Au3 Ni3 Sn2 (space group Pm) by r²SCAN -> volume 15.8 Å³/atom
Re3Co3Pt2 (space group P-6m2) by LDA -> density of states N(E) averaged over approximately E_F ± 0.2 eV 1.036 states/eV per atom, spin polarization ratio near the Fermi energy -23.04 %, maximum local spin moment 0.659 μ_B
α-MnTe (space group P63/mmc), spins alternating (0001) planes by PBE -> theoretical energy gap 0.00 eV [expt.: MnTe (NiAs type, P63/mmc): optical gap 1.3 eV (bulk, p-d transition)]
cadmium(II) fluoride (space group P3121) by GW (G₀W₀@PBE) -> theoretical direct band gap 4.343 eV [expt.: CdF2 (Fm-3m): smallest direct gap 8.4 eV]
Mo2 S8 V1 W1 (space group P3m1), +1% uniaxial strain parallel to [11-20] by PBE+D3(BJ) -> density of states N(E) averaged over approximately E_F ± 0.4 eV 0.154 states/eV per atom, spin polarization ratio near the Fermi energy -23.13 %, maximum local spin moment 0.704 μ_B, strain energy E_s 1.009 meV/atom, uniaxial stress σ (positive in tension) 2.033 GPa
Nb (space group Im-3m) by GFN1-xTB (tight binding) -> Hill shear modulus 33.97 GPa, modulus of elasticity (Hill average) 91.65 GPa, single-crystal elastic constant C11 142.3 GPa, single-crystal elastic constant C12 80.72 GPa, single-crystal elastic constant C44 36.26 GPa, Poisson's ratio from the Hill-averaged bulk and shear moduli 0.349 [expt.: shear modulus 37.27 GPa (bcc), Young's modulus 105 GPa (bcc, 298 K), C11 246 GPa (cubic, single crystal, 298 K), C12 135 GPa (bcc), C44 28.7 GPa (single crystal, 300 K), Poisson's ratio 0.39 (bcc)]
Ge1 Si2 (space group I-4m2), -2% uniaxial strain parallel to [001] by Tersoff (force field) -> strain energy E_s 2.649 meV/atom, uniaxial stress σ (positive in tension) -2.006 GPa
Mo3 S8 Ta1 (space group Imm2), +0.5% uniaxial strain parallel to [001] by vdW-DF -> volume 20.2 Å³/atom